First-principles data

Within r²SCANh, YTi15S32 [R-3m] is found to have a magnetic moment of 0.00 μB per atom.
CaB4 [P4/mbm] was studied in LDA, where its formation energy from the elements equals -0.43 eV/atom.
Experimentally, WO3 (P21/c) has a bulk modulus of 27 GPa. Within r²SCAN+rVV10, monoclinic WO3 [P21/c] is found to have an incompressibility of 49 GPa.
Within r2SCAN, weberite-type Na2Te2O7 is found to have a crystal density of 5.01 g cm⁻³, an energy above the convex hull of competing phases of -51 meV/atom and a cohesive energy (E_coh) of 3.80 eV/atom.
Within r2SCAN, the (103) UCrC2 surface [Pnma] is found to have a vacuum work function of 3.71 eV.
Within HSE06, Sr15Cu8CdO24 [C2] is found to have a mean atomic volume of 14.3 Å³ per atom.
Measurements on Y3Al5O12 (Ia-3d) find a volume of 10.80 Å³/atom (293 K, diffraction). YAG (Y3Al5O12) was studied in PBEsol, where its mean atomic volume equals 10.8 Å³ per atom.
Be2SnGeP4 [I-4] was studied in r²SCAN+rVV10, where its formation energy from the elements equals -0.30 eV/atom.
BiCd24Be7Se32 [P-43m] was studied in r²SCAN+rVV10 (remark: the magnetic order is undecided), where its largest atomic magnetic moment equals 0.08 μ_B, its saturation magnetization equals 0.00 T and its magnitude of the spin polarisation P at the Fermi energy equals 62 %.
When KSnAs (P63mc) is measured, the optical gap is 0.65 eV (from a Tauc plot for an indirect gap, at an unstated temperature, by diffuse reflectance). KSnAs [P6_3mc] was studied in HSE06, where its theoretical energy band gap equals 0.85 eV.
A dilute Cd solute in TiFeGe2 [Pbam] was studied in r2SCAN, where its enthalpy of solution of Cd equals 0.78 eV, its Cd solution enthalpy at saturation equals 0.78 eV and its ΔV_rel(Cd) equals 6.1 Å^3.
EuCuH3 [Pm-3m] was studied in r2SCAN, where its G equals 49 GPa and its modulus of elasticity equals 123 GPa.
Within r2SCAN, Y5Ge2O12 [C2/m] is found to have a formation energy from the elements of -3.15 eV/atom.
Rb2LiAlH6 [P-3m1] was studied in DD-r²SCANH with spin-orbit coupling, where its theoretical energy band gap equals 5.13 eV.
A Bi_Si center in MgBeSi2P4 [I-4] was studied in the study of a defect (r²SCAN, against HSE06's band edges), where its formation energy of the defect with the Fermi level at mid-gap, under growth conditions that favour it equals 1.61 eV and its ΔH_f of the defect at E_F = E_VBM + E_g/2 on its energetically preferred site, in its most favorable growth limit equals 1.61 eV.
MgSbO2Cl [P21/m] was studied in DD-r²SCANH with spin-orbit coupling, where its bandgap difference (lowest direct − fundamental, DD-r2SCANH) equals 0.43 eV.